r2SCAN run on BiAuO2 [C2/c] finished: volume per atom = 19.1 Å^3/atom
r2SCAN+rVV10 run on Mg4ZnSe5 [Cmc21] finished: volume per atom = 25.3 Å^3/atom
r2SCAN run on Bi3O2F5 [Pnma] finished: volume per atom = 14.7 Å^3/atom
r2SCAN+rVV10 run on MnTiSe4 [P2/m] finished: volume per atom = 21.6 Å^3/atom
r2SCAN run on BaAu3Si [I4mm] finished: volume per atom = 22.6 Å^3/atom
r2SCAN+rVV10 run on Rb2CuTaS4 [Fddd] finished: volume per atom = 27.5 Å^3/atom [experimental value: volume 28.19 Å³/atom (diffraction)]
r2SCAN+rVV10 run on calcium pyroniobate [Fd-3m] finished: volume per atom = 12.8 Å^3/atom [experimental value: volume 12.56 Å³/atom (diffraction)]
r2SCAN+rVV10 run on ZnGa2GeAs4 [I-42m] finished: volume per atom = 22.4 Å^3/atom